| compound | symmetry | system | theory | remark | result | expt. |
|---|---|---|---|---|---|---|
| Se4 Sn1 W1 | P-6m2, no. 187 | - | rev-vdW-DF2 | - | incompressibility 38 GPa | - |
| BiGaN2 | P3m1 | on the lattice of InGaN2 | PBEsol | - | DOS within ~0.2 eV of EF 0.132 states/eV per atom | - |
| WMoS2Se2 | - | sheet | PW91 | - | theoretical band-gap energy 1.61 eV | - |
| Al1 Hf1 | P-6m2, no. 187 | - | PET-OMat-S (machine-learned potential) | - | lowest optical-branch frequency at the BZ center (negative for an imaginary mode) 142.8 cm⁻¹ | - |
| ordered Hf0.5Zr0.5NBr | - | freestanding sheet | HSE06 | doubtful | ionization potential (IP) 6.86 eV | - |
| In2AlAs3 | P3m1 | -2.4% uniaxial strain along [11-20] | PBEsol | - | strain averaged over the two transverse directions 0.651 % | - |
| 1T-PtSe2 | P-3m1, no. 164 | keeping the PtS2 lattice | LDA | doubtful: it relaxed to a cell whose proportions differ from the given one's by over 8%; without LO-TO splitting | highest-frequency Γ mode without LO–TO splitting 265 cm⁻¹ | - |
| As1 Mo1 | I4_1md, no. 109 | keeping the TaAs lattice | PBEsol | without LO-TO splitting | highest-frequency Γ mode without LO–TO splitting 251 cm⁻¹ | - |
| hcp Li | P6_3/mmc, no. 194 | - | PET-OMat-S (machine-learned potential) | - | mean atomic volume 20.1 Å3/atom | volume 21.34 Å³/atom (78 K, diffraction) |
| rhombohedral KNbO3 | R3m, no. 160 | uniaxially strained by -1% along [0001] | GW (G0W0 from PBE) | - | theoretical band-gap energy 3.76 eV | - |
| InAlAsSb | Pmm2 | -1.2% biaxial strain in the (001) plane | PET-MAD-S 1.6 (machine-learned potential) | - | lowest optical-branch frequency at the BZ center (negative for an imaginary mode) 58.41 cm⁻¹ | - |
| S1 Se1 W1 | R3m, no. 160 | - | MACE-MPA-0 (machine-learned potential) | doubtful: it includes the strain energy of another functional's geometry | enthalpy of formation -0.65 eV atom⁻¹ | - |
| Mg1 Mn1 O3 | Pm-3m, no. 221 | - | PBE | - | magnetization M 0.60 μB per atom | - |
| Al1 O3 Y1 | Imma, no. 74 | - | LDA | without LO-TO splitting | highest-frequency Γ mode without LO–TO splitting 776 cm⁻¹ | - |
| C3 Nb1 Ta1 V1 | P3m1, no. 156 | - | PBEsol | - | enthalpy of formation -0.58 eV atom⁻¹ | - |
| Co1 Cu1 Ge2 | Pnnm, no. 58 | - | PBE | - | enthalpy of formation 0.02 eV atom⁻¹ | - |
| Cr3 Li1 O8 | Pnnm, no. 58 | - | PET-OMat-S (machine-learned potential) | not the ground state | mean atomic volume 12.5 Å3/atom | - |
| ordered In0.5Ga0.5AlSe3 | R3, no. 146 | - | BLYP | doubtful | DOS within ~0.2 eV of EF 0.013 states/eV per atom | - |
| Ru2ZrN3 | P-3m1 | - | MACE-MPA-0 (machine-learned potential) | - | mean atomic volume 13.2 Å3/atom | - |
| Fe1 Mn1 Ni3 Pd3 | P-4m2, no. 115 | -0.5% equibiaxial strain in (001) | PBEsol | - | mean atomic volume 12.5 Å3/atom | - |
| ordered NiGe0.25Si0.75 | R3, no. 146 | -0.5% equibiaxial strain in (0001) | PBEsol | - | DOS within ~0.2 eV of EF 0.339 states/eV per atom; ΔE vs. the undeformed cell 0.508 meV atom⁻¹; mean in-plane stress (negative in compression) -1.334 GPa | - |
| Ge1 Sb2 Se4 | - | freestanding sheet, biaxially strained in plane by -0.75% | HSE06@PBE | doubtful: the step to a band edge, which was taken from another method's bands, may not hold here | ionization potential (IP) 5.81 eV | - |
| ordered ZnGe0.5Si0.5N2 | Pc, no. 7 | - | PET-OMat-S (machine-learned potential) | - | lowest optical-branch frequency at the BZ center (negative for an imaginary mode) 127.3 cm⁻¹ | - |
| Hg1 Li1 P1 | F-43m, no. 216 | +2% equibiaxial strain in (111) | r²SCAN+D3(BJ) | - | ΔE vs. the undeformed cell 5.775 meV atom⁻¹; mean in-plane stress (negative in compression) 2.432 GPa | - |
| Ta2Al3C4 | P63/mmc | at 5 GPa | PBEsol | - | DOS within ~0.4 eV of EF 0.138 states/eV per atom | - |
| ordered Ge0.875Si0.125 | P3m1, no. 156 | +2% equibiaxial strain in (0001) | PBE | - | mean atomic volume 24.4 Å3/atom | - |
| CoAl | R-3m | +2% biaxial strain in the (0001) plane | LDA (VWN) | - | DOS within ~0.2 eV of EF 0.926 states/eV per atom; average vF 3.434 10⁵ m/s; spin polarization near the Fermi level -17.76 %; largest local magnetic moment (spin contribution) 0.540 μ_B | - |
| ordered MnGa0.5Al0.5 | Pmmm, no. 47 | magnetic moments reversed on every other (001) plane | PBE | - | magnetization M 0.00 μB per atom | - |
| cubic BaZrO3 | - | - | PBE | - | mass density 6.092 g cm⁻³; average nearest-neighbour interatomic distance 2.287 Å; unit-cell parameter a 4.224 Å; Zr-site bond length averaged over the 6 nearest neighbours 2.112 Å | density 6.26 g/cm³ (pycnometry), a = 4.192 Å (cubic perovskite, powder, 300 K, X-ray diffraction) |
| Co1 Cu1 Ni2 | P2/m, no. 10 | -3.6% equibiaxial strain in (010) | PBE | - | theoretical band-gap energy 0.00 eV | - |
| Al1 Ga1 In1 N3 | P3m1, no. 156 | uniaxially strained by +3.6% along [11-20] | PBEsol | - | unit-cell parameter a 3.266 Å; lattice constant c 15.97 Å; mass density 5.578 g cm⁻³; average nearest-neighbour interatomic distance 1.950 Å; minimum distance from Ga to its nearest neighbors 1.926 Å; longest Ga bond length in the first coordination shell 2.011 Å | - |
| O4 S1 Zn1 | F-43m, no. 216 | 4.5 GPa | PBEsol | - | mean atomic volume 18.7 Å3/atom | O4 S1 Zn1 (Pnma) at ambient pressure: volume 11.55 Å³/atom (diffraction) |